Calculated properties

SnGeSi6 [Cm], -0.8% biaxial strain in the (010) plane / GFN1-xTB (tight binding) / mean atomic volume: 23.0 A^3/atom
SnMg2SiO6 [R3], +2.4% uniaxial strain along [0001] / PBE+D3(BJ) / mean atomic volume: 10.2 A^3/atom
tantalum tungsten carbide Ta3WC4 [R-3m], at 20 GPa / PET-OMAD-S (machine-learned potential) / mean atomic volume: 10.2 A^3/atom
L11 CoPt [R-3m] / DFT (PBE) (remark: not the ground state) / mean atomic volume: 13.6 A^3/atom [experiment: CoPt (P4/mmm): volume = 13.34 Å³/atom (diffraction)]
yttrium tantalum oxide YTaO4 [P-4m2] / SevenNet-0 (machine-learned potential) / mean atomic volume: 11.6 A^3/atom [experiment: YTaO4 (P2/c): volume = 12.22 Å³/atom (diffraction)]
SnSi4C2Ge3 [Cm], +1% uniaxial strain along [001] / DFT (PBE) / mean atomic volume: 17.5 A^3/atom
Cd2Hg2SeTe3 [R3m], +0.75% biaxial strain in the (0001) plane / PET-MAD-S 1.6+D3(BJ) (machine-learned potential) / mean atomic volume: 33.5 A^3/atom
zirconium titanium germanide ZrTiGe2 [P-6m2], started as P-6m2 / DFT (PBE) / mean atomic volume: 19.1 A^3/atom